FeTaSi [Pnma, orthorhombic]; r2SCAN meta-GGA; a 6.153 Å; unit-cell parameter b 3.724 Å; cell length c 6.890 Å; volumetric mass density 11.14 g/cm³; average nearest-neighbor distance ⟨dNN⟩ 2.397 Å; shortest interatomic distance d_min 2.277 Å [observed: a = 6.158, b = 3.712, c = 7.086 Å (powder diffraction, on the paper's own axes)]
Co₂Ru₅ [R3̄m, rhombohedral], Ru-site Ni (NiRu) (site 3 of 3), 20% Ni; GGA-PBEsol; a 2.614 Å; cell length c 43.67 Å; ⟨dNN⟩ (dopant site, 12-fold coordination) 2.600 Å; lattice volume change on a per-atom basis -2.947 %
Y3NiZn2Al3 [P-62m]; r2SCAN meta-GGA; a 6.981 Å; cell length c 4.157 Å; volumetric mass density 5.085 g/cm³; average nearest-neighbor distance ⟨dNN⟩ 2.719 Å; shortest interatomic distance d_min 2.616 Å
InAl4N4Sb [I-4]; HSE06 hybrid DFT; a 7.477 Å; cell length c 4.980 Å; volumetric mass density 4.777 g/cm³; average nearest-neighbor distance ⟨dNN⟩ 2.006 Å; average distance between Sb and its 4 nearest neighbours 2.507 Å